First-principles data

Crystal	Symmetry	System	Method	Remark	Result	measured
ZrRh2Ag	No. 123	-	DFT (PBEsol)	-	formation energy -0.5 eV/atom	-
1T-SiTe2	No. 164	on the lattice of AsTe2	DFT (PBEsol)	doubtful	mean Fermi velocity 8.266 10⁵ m/s	-
AuCrSe2	No. 160	-	PBEsol+DMFT	-	largest lasting moment of a d shell in the paramagnet 3.247 μB; largest instantaneous moment of a d shell 3.455 μB	-
CsCl-type TiRh	-	-	DFT-LDA	-	formation energy -0.7 eV/atom	TiRh (phase not stated): formation enthalpy -143 kJ/mol (calorimetry at 1400 K, high-temperature mixing calorimetry)
CrB-type ZrSi	-	+1.2% uniaxial strain along [010]	HISS	-	volume 17 Å³/atom	unstrained ZrSi (Cmcm): volume 17.49 Å³/atom (diffraction)
ZrNi6Al	No. 123	at 4 GPa	r2SCAN meta-GGA	-	volume 12 Å³/atom	-
In3Al4P4As3	R3m	at 2 GPa	HSE06 hybrid DFT	-	calculated band gap 1.5 eV	-
CsLaTe2	No. 160	-	DFT (PBEsol)	-	shear modulus (Hill average) 13.29 GPa; Young's modulus (Hill average) 34.10 GPa; elastic constant C11 42.07 GPa; elastic constant C12 17.74 GPa; elastic constant C13 17.30 GPa; elastic constant C33 47.52 GPa	-
Li2SiSSe2	No. 44	-	PET-OMat-S (machine-learned potential)	-	shear modulus (Hill average) 12.30 GPa; Young's modulus (Hill average) 32.97 GPa; Poisson's ratio (Hill average) 0.341; longitudinal speed of sound in a polycrystal 4.151 km/s; transverse speed of sound in a polycrystal 2.041 km/s; elastic Debye temperature 244.4 K	-
HfPt2Au	No. 139	-0.5% biaxial strain in the (001) plane	PET-MAD-S 1.6 (machine-learned potential)	without LO-TO splitting	highest zone-center phonon frequency 144 cm-1	-
Zr2VSi2Ge	No. 65	-	r2SCAN meta-GGA	-	density 6.036 g/cm³; mean distance to the nearest neighbour 2.622 Å; lattice constant a 3.959 Å; lattice constant b 4.640 Å; lattice constant c 10.85 Å; mean distance from the Zr site to its 12 nearest neighbours 2.970 Å	-
KAlO3	No. 99	-	r2SCAN meta-GGA	-	formation energy -1.7 eV/atom	-
Sc2IrPd	No. 65	-	DFT-LDA	-	density of states within about 0.4 eV of the Fermi level 0.600 states/eV per atom	-
ordered Sc0.875In0.125N	No. 65	-	DFT (PBEsol)	-	mean electron effective mass 0.24 m_e	-
Ge6Se2Te3S	No. 5	-	r2SCAN meta-GGA	-	calculated smallest direct gap 0.413 eV	-
Ag2GeCdCl6	No. 146	-	DFT (PBEsol)	-	lowest optical phonon at the zone centre (negative if imaginary) 36.97 cm⁻¹; mean electronic relative permittivity 4.896; long-wavelength refractive index (mean over directions) 2.213	-
Hf2V2CN2	No. 44	on the lattice of Hf2Nb2CN2	DFT (PBEsol)	-	density of states within about 0.2 eV of the Fermi level 0.612 states/eV per atom	-
ordered Hf0.5Zr0.5O2	No. 7	-	DD-r²SCANH	-	calculated band gap 6.2 eV	-
LiCuHfBr6	R3	-	DFT (PBEsol)	-	formation energy -1.3 eV/atom	-
ordered Sc0.375In0.375Ga0.25N	No. 10	-	rev-vdW-DF2	-	calculated smallest direct gap 1.540 eV	-
Ga2Al3P3As2	R3m	-	HSE06 hybrid DFT	-	calculated smallest direct gap 2.256 eV	-
Rb2SnCd2Te4	No. 12	-	r2SCAN meta-GGA	-	density 5.124 g/cm³; mean distance to the nearest neighbour 3.067 Å; lattice constant a 17.25 Å; lattice constant b 4.661 Å; lattice constant c 8.753 Å; β of the conventional cell 109.3 °	-
Nb3Se2Te4	No. 156	at 1 GPa	r²SCAN+rVV10	without LO-TO splitting	highest zone-center phonon frequency 280 cm-1	-
CdPbTeO6	No. 149	-	DFT (PBEsol)	-	lowest optical phonon at the zone centre (negative if imaginary) 66.80 cm⁻¹	-
ZrAuGa2	No. 123	at 1.5 GPa	r2SCAN meta-GGA	-	density of states within about 0.2 eV of the Fermi level 0.342 states/eV per atom; mean Fermi velocity 6.771 10⁵ m/s	-
SnCdS2	No. 5	-	PBEsol+SOC	doubtful: it includes the strain energy of another functional's geometry	formation energy -0.5 eV/atom	-
CsNa2LaBr6	No. 146	-	PET-OMat-S (machine-learned potential)	-	volume 38 Å³/atom	-
LiTiRhPb	No. 216	-0.5% uniaxial strain along [001]	r2SCAN meta-GGA	-	volume 16 Å³/atom	-
Ga3SbNAs3	No. 38	on the lattice of Ga3AlNAs3	r2SCAN meta-GGA	-	mean distance to the nearest neighbour 2.246 Å; mean distance from the Sb site to its 4 nearest neighbours 2.619 Å	-
Mn4Al3Ge	P4/mmm	-	DFT (PBEsol)	-	density of states within about 0.2 eV of the Fermi level 0.881 states/eV per atom; spin polarisation near the Fermi level -77.27 %; shear modulus (Hill average) 69.05 GPa; Young's modulus (Hill average) 182.7 GPa; elastic constant C11 237.0 GPa; elastic constant C12 145.5 GPa	-
CuAg3Br4	P-43m	-	r2SCAN meta-GGA	-	volume 28 Å³/atom	-
Au2CuSbSe4	No. 121	-	r2SCAN meta-GGA	-	density of states within about 0.4 eV of the Fermi level 0.453 states/eV per atom; highest zone-centre vibration of the computed cell 184.8 cm⁻¹	-